* delta-H2Ti (Fm-3m): MACE-MPA-0 (machine-learned potential) ΔE_f -0.57 eV per atom [experiment: formation enthalpy -144.4 kJ/mol, or -0.4987 eV/atom (powder, experimental value quoted from a compilation)]
* La3LuO6 (P3m1), (11-20) surface, 7.7 Å thick: DFT (PBE) IP 4.10 eV